At the r2SCAN level, CuAl3P2Se2 (P-4m2) shows a unit-cell parameter a of 3.892 Å and a lattice parameter c of 11.12 Å.
According to TASK, NaAlSn2O6 (R3, rhombohedral) has a direction-averaged hole mass m_h (harmonic mean) of 3.543 m0.
According to HSE06, a neutral Ti-on-Mo antisite (next to 6 Mo and 2 Ti) in TiMo8 (I4/mmm) (27-atom cell, Ti-rich) (remark: doubtful: it includes the strain energy of another functional's geometry) has an E_form of -0.2 eV.
At the PBEsol level, a (010) film of Ta3Al (about 10 Å thick (on the ordered crystal's own axes)) shows a unit-cell parameter a of 4.657 Å, a b of 6.164 Å, a nearest-neighbor distance averaged over all atoms of 2.743 Å and a thickness excluding van der Waals radii of 7.193 Å.
According to SCAN+rVV10, Co4Se4Br3Cl (P1) (remark: doubtful: it includes the strain energy of another functional's geometry) has an E_mix (ref. CoSeBr and CoSeCl, both C2/m) of 1.759 meV atom⁻¹.
At the HSE06 level, the (110) surface of Pt5Al (P4/mmm) (5.9 Å film) (remark: doubtful: it includes the strain energy of another functional's geometry) shows an E_surf of 1.8 J m⁻².
At the PBEsol level, B1 yttrium antimonide shows a compression modulus of 66 GPa. Experimentally, it has a bulk modulus of 58 GPa (synchrotron powder X-ray diffraction under pressure).
According to EAM (force field), PtPd2Au (C2/m, monoclinic) (remark: without LO-TO splitting) has an ω_max(Γ) of 181 cm⁻¹.
According to PET-OMat-S (machine-learned potential), the CaRu2CP(1 0 0) surface (Cmcm, orthorhombic) (3.8 Å film) has an E_surf of 1.5 J m⁻².
According to r2SCAN, SrZn2Sb2O8 (P-3) has a heat of formation of -1.8 eV per atom.
At the HSE03 level, a 2D slab of thiodithiazyl dichloride (N2S3Cl2) (P21, monoclinic) (3 layers) (remark: doubtful) shows an ionization energy of 6.3 eV.
According to PBEsol, Sn2Ge7Si3 (Cm, monoclinic) has a calculated HOMO-LUMO gap of 0.000 eV.
According to MS1, Hf2TiSe6 (P-31m, trigonal) (remark: doubtful: it includes the strain energy of another functional's geometry) has a heat of formation of -1.3 eV per atom.
At the r2SCAN+SOC level, CaYAuSn (F-43m, cubic) shows a calculated band gap E_g of 0.0 eV.
At the TM level, RuCo2Rh6 (Immm) (remark: doubtful: it includes the strain energy of another functional's geometry) shows an E_mix (ref. RuRh8 and RuCo8, both I4/mmm) of 61.55 meV atom⁻¹.
At the HISS level, Rb2TiCl4Br2 (I4/mmm, tetragonal) (remark: doubtful) shows a direction-averaged hole mass m_h (harmonic mean) of 1.456 m0.
According to r2SCAN, YRh2Sn (P4/mmm) has a unit-cell parameter a of 4.471 Å and a lattice parameter c of 3.621 Å.
At the EAM (force field) level, Ag10CuAu3 (Pm, monoclinic) shows a speed of sound (shear waves, polycrystal) of 1.619 km s⁻¹ and a θ_D from elastic constants of 212.7 K.
At the HSE06 level, the HfAuAg(1 0 0) surface (P4/nmm, tetragonal) (8.6 Å film) (remark: doubtful: it includes the strain energy of another functional's geometry) shows an E_surf of 1.6 J m⁻².
At the HSE06 level, Mn2FePd3Ni6 (Amm2, orthorhombic) shows an electronic density of states near the Fermi level (within about 0.4 eV) of 0.246 states/eV per atom, a DOS spin polarization near E_F of -7.11 % and a largest local spin magnetic moment μ_spin of 4.143 μB.
According to HSE06, Zr4Ti2NbBi (Amm2, orthorhombic) has an electronic density of states near the Fermi level (within about 0.4 eV) of 0.714 states/eV per atom, a G_H of 34.71 GPa, a Hill-averaged Young's modulus of 94.07 GPa, a maximum zone-centre phonon frequency ω_max of the modelled cell of 246.7 cm⁻¹, a Poisson's ratio (Hill) of 0.355 and a v_L (polycrystal) of 4.540 km s⁻¹.
At the r2SCAN+D3(BJ)-ATM level, Mo10Si5P (C2, monoclinic) shows an electronic density of states near the Fermi level (within about 0.4 eV) of 0.670 states/eV per atom.
At the HSE06 level, In2SiO5 (P-1, triclinic) shows a calculated largest eigenvalue gap in the neighborhood of the Fermi level of 4.128 eV and a calculated HOMO-LUMO gap of 4.128 eV.
According to r2SCAN, Ca2Y3S6 (C2/m) has a unit-cell parameter a of 6.830 Å, a b of 11.81 Å and a lattice parameter c of 6.916 Å.